First-principles data

Al$_2$SiO$_5$ [Cmc2$_1$] | DFT-r2SCAN | volume 13.0 Å3/atom [observed: Al2SiO5 (P-1): volume 9.19 Å³/atom (diffraction)]
thortveitite (scandium disilicate) | DFT-r2SCAN | volume 11.5 Å3/atom [observed: volume 11.47 Å³/atom (diffraction)]
La$_2$Ni$_2$Se$_5$ [Cmc2$_1$] | r2SCAN+rVV10 | volume 22.3 Å3/atom
Sr$_2$YBiSe$_5$ [Cm] | DFT-r2SCAN | volume 31.4 Å3/atom
ScGe$_3$N$_5$ [P2$_1$/m] | DFT-r2SCAN | volume 13.7 Å3/atom
AlAsO4 [Cmmm] | SCAN | volume 8.9 Å3/atom [observed: AlAsO4 (P3121): volume 13.61 Å³/atom (173 K, diffraction)]
ordered Hg$_{0.5}$Zn$_{0.5}$As$_2$ [C2] | DFT-r2SCAN | volume 24.2 Å3/atom
SiN$_2$O$_7$ [P1] | r2SCAN+rVV10 | volume 12.7 Å3/atom
CaSc$_2$Ni [P4/nmm] | DFT-r2SCAN | volume 23.3 Å3/atom
Ta$_7$Si [P4/mbm] | DFT-r2SCAN | volume 17.5 Å3/atom
SiTeSe [P2$_1$/c] | r2SCAN+rVV10 | volume 30.4 Å3/atom
Na2ZnOF2 [Cmc21] | DFT-r2SCAN | volume 14.7 Å3/atom
Bi$_2$AlO$_5$ [P2$_1$] | r2SCAN+rVV10 | volume 13.6 Å3/atom
MnFeGa$_2$ [P4/mmm] | DFT-r2SCAN | volume 13.4 Å3/atom
LaSc3O6 [Pc] | DFT-r2SCAN | volume 12.3 Å3/atom
Mn$_2$Pd$_3$S$_6$ [R$\bar{3}$m] | DFT-r2SCAN | volume 21.3 Å3/atom
VNiSi$_2$ [Cmmm] | DFT-r2SCAN | volume 12.1 Å3/atom
PrZn$_3$MnN$_4$ [Pm] | DFT-r2SCAN | volume 12.4 Å3/atom
DyNiPtO$_4$ [P1] | r2SCAN+U | volume 11.9 Å3/atom
TiSnF6 [R-3] | r2SCAN+U | volume 15.8 Å3/atom
NbV$_5$Au$_2$ [P$\bar{4}$m2] | DFT-r2SCAN | volume 15.2 Å3/atom
ordered InTe$_{0.5}$S$_{2.5}$ [P$\bar{1}$] | r2SCAN+rVV10 | volume 23.8 Å3/atom
Nb$_3$VN$_4$ [P6$_3$/mmc] | DFT-r2SCAN | volume 10.5 Å3/atom
Ba$_3$MoS$_6$ [P1] | DFT-r2SCAN | volume 28.5 Å3/atom